KBS2 [R-3c], (10-11) surface, 10.7 Å film
functional: r2SCAN
surface energy: 0.20 J/m2

orthorhombic Ge₂Sc [Cmcm], (001) facet, 3.8 Å film
functional: BEEF-vdW
calculated band gap: 0.00 eV
experimental value: bulk Ge2Sc (Cmcm): band gap = 0 eV (a metal, no gap)